Within HSE06, TlZn3RhSe5 (P3m1) is found to have a volume of 23.1 A^3/atom.
MgNi$_2$O$_4$ (I4$_1$/amd, #141) was studied in r²SCAN+U, where its shear modulus G equals 64 GPa and its modulus of elasticity equals 171 GPa.
Within r2SCAN, GaGeSe (R$\bar{3}$m, #166) is found to have an electronic dielectric permittivity ε$_{el}$ (r2SCAN meta-GGA) of 8.41.
When Si2Ti (Fddd) is measured, the formation enthalpy is -170 kJ/mol (give or take 0.029, by high-temperature calorimetry). C49 Si$_2$Ti (Cmcm, #63) was studied in r2SCAN, where its heat of formation equals -0.54 eV/atom.
Within PBEsol, Br$_2$Se$_4$Ti$_3$ (C2/m, #12) is found to have a ρ$_{calc}$ of 5.19 g/cm³, a decomposition energy ΔE$_d$ (compound minus competing phases) of 41 meV atom⁻¹ and a D(E$_F$) of 0.67 per eV per atom.
Within r2SCAN, GeLu (Cmcm, #63) is found to have a heat of formation of -0.88 eV/atom.
Al$_{22}$Mo$_5$ (Fdd2, #43) was studied in r2SCAN, where its heat of formation equals -0.28 eV/atom.
BaNb$_2$O$_4$ (Pbcm, #57) was studied in HSE06, where its computed smallest direct gap equals 1.52 eV.
The Ag interstitial (Ag$_\text{i}$) in Ga$_2$Mg$_{29}$Te$_{32}$ (P$\bar{4}$2m, #111) was studied in r²SCAN+rVV10 (remark: may include the filling of a band), where its Ag binding energy (one added atom) equals -0.02 eV.
The Cu interstitial (Cu$_\text{i}$) in AlCaO$_6$TiY (P2$_1$, #4) was studied in the study of a defect (r²SCAN, against HSE06's band edges), where its energy of formation of the defect with the Fermi energy at the gap centre, in the growth limit that favours it equals 3.68 eV and its formation energy of interstitial Cu at mid-gap, referenced to elemental Cu equals 3.68 eV.
ordered Hf$_{0.5}$Zr$_{0.5}$O$_2$ (P2$_1$2$_1$2$_1$, #19) was studied in r2SCAN, where its net magnetization equals 0.00 μB/atom.
Within r²SCAN+rVV10, K$_3$O$_3$Sb (P2$_1$3, #198) is found to have a ρ$_{calc}$ of 3.37 g/cm³, a decomposition energy ΔE$_d$ (compound minus competing phases) of -78 meV atom⁻¹ and an E$_{coh}$ of 3.72 eV/atom.
Within r2SCAN, DyFO (F$\bar{4}$3m, #216) (remark: 4f moments left out) is found to have a net magnetization of 0.00 μB/atom.
Within r2SCAN, AgAs$_2$CaZn (P3m1, #156) is found to have a ρ$_{calc}$ of 5.58 g/cm³, a decomposition energy ΔE$_d$ (compound minus competing phases) of 102 meV atom⁻¹, an E$_{coh}$ of 3.01 eV/atom and a D(E$_F$) of 0.36 per eV per atom.
Within r2SCAN, Ga2Si2O7 (P21/c) is found to have a shear modulus G of 71 GPa and a modulus of elasticity of 181 GPa.
Within r²SCAN+rVV10, BiNaS$_2$ (Fd$\bar{3}$m, #227) is found to have a heat of formation of -0.90 eV/atom.